1. α-La2S3: r2SCAN+rVV10 longitudinal acoustic velocity (v_L) 5.03 km/s, shear-wave speed 2.72 km/s, θ_D 308 K; vs lab value: Debye temperature = 317 K (α)
2. B32 InLi: AM05 longitudinal acoustic velocity (v_L) 3.26 km/s, shear-wave speed 1.62 km/s, θ_D 184 K
3. B1 CNb: DFT (LDA) longitudinal acoustic velocity (v_L) 8.89 km/s, shear-wave speed 5.29 km/s, θ_D 782 K; vs lab value: Debye temperature = 790 K (calorimetric, T³ term of the low-temperature heat capacity)
4. NTi: rev-vdW-DF2 longitudinal acoustic velocity (v_L) 10.1 km/s, shear-wave speed 6.00 km/s, θ_D 932 K; vs lab value: longitudinal speed of sound = 9.4 km/s (Brillouin scattering), transverse speed of sound = 5.72 km/s (Brillouin scattering), Debye temperature = 636 K (B1, calorimetric, computed per mole of metal atoms, not per mole of all atoms, low-temperature specific heat)
5. Tl (space group P63/mmc): revPBE longitudinal acoustic velocity (v_L) 1.68 km/s, shear-wave speed 0.721 km/s, θ_D 74.1 K; vs lab value: longitudinal speed of sound = 1630 m/s, or 1.63 km/s (hcp), transverse speed of sound = 480 m/s, Debye temperature = 78.5 K (calorimetric, low-temperature limit)
6. α-KLuO8W2: rev-vdW-DF2 longitudinal acoustic velocity (v_L) 4.46 km/s, shear-wave speed 2.22 km/s, θ_D 309 K; vs lab value: Debye temperature = 303 K (calorimetric, T^3 term of the low-temperature heat capacity)
7. Mo: SCAN longitudinal acoustic velocity (v_L) 6.62 km/s, shear-wave speed 3.54 km/s, θ_D 470 K; vs lab value: longitudinal speed of sound = 6.25 km/s (polycrystal, 295 K), transverse speed of sound = 3505 m/s (293 K), Debye temperature = 460 K (calorimetric, natural isotopic composition)
8. AsGa: rVV10 longitudinal acoustic velocity (v_L) 4.68 km/s, shear-wave speed 2.76 km/s, θ_D 313 K; vs lab value: longitudinal speed of sound = 5.2 km/s (cubic), transverse speed of sound = 3.35 km/s (300 K), Debye temperature = 345 K (calorimetric, low-temperature T^3 limit of the heat capacity)
9. YNiSi3 (space group Cmmm): vdW-DF-cx longitudinal acoustic velocity (v_L) 7.23 km/s, shear-wave speed 4.35 km/s, θ_D 567 K; vs lab value: Debye temperature = 466 K (orthorhombic Cmmm, single crystal, calorimetric, thermal relaxation calorimetry)
10. Heusler NbNi2Sn: rVV10 longitudinal acoustic velocity (v_L) 4.91 km/s, shear-wave speed 2.02 km/s, θ_D 263 K; vs lab value: Debye temperature = 206 K (Heusler)
11. BrNaO3 (space group P2_13): LAK longitudinal acoustic velocity (v_L) 4.40 km/s, shear-wave speed 2.45 km/s, θ_D 332 K; vs lab value: longitudinal speed of sound = 3.945 km/s (cubic, single crystal, 300 K, Hill average of single-crystal constants, adiabatic, ultrasonic pulse), transverse speed of sound = 2.235 km/s (cubic, single crystal, 298 K, Hill average of single-crystal constants, adiabatic, ultrasonic pulse), Debye temperature = 247 K
12. cubic H2Lu: vdW-DF2 longitudinal acoustic velocity (v_L) 4.25 km/s, shear-wave speed 2.53 km/s, θ_D 371 K; vs lab value: Debye temperature = 361 K
13. W: rVV10 longitudinal acoustic velocity (v_L) 5.20 km/s, shear-wave speed 2.85 km/s, θ_D 372 K; vs lab value: longitudinal speed of sound = 5180 m/s (298 K, annealed), transverse speed of sound = 2.86 km/s (298 K), Debye temperature = 310 K (bcc, mean value)
14. BaMn2As2 (space group I4/mmm): rVV10 longitudinal acoustic velocity (v_L) 3.92 km/s, shear-wave speed 2.24 km/s, θ_D 261 K; vs lab value: Debye temperature = 246 K (tetragonal ThCr2Si2-type, calorimetric, low-temperature heat capacity)
15. Rh3Ti (space group Pm-3m): BEEF-vdW longitudinal acoustic velocity (v_L) 6.11 km/s, shear-wave speed 3.48 km/s, θ_D 469 K; vs lab value: Debye temperature = 526 K (calorimetric)
16. CeTe3 (space group Cmcm): DFT (r2SCAN) longitudinal acoustic velocity (v_L) 2.98 km/s, shear-wave speed 1.69 km/s, θ_D 162 K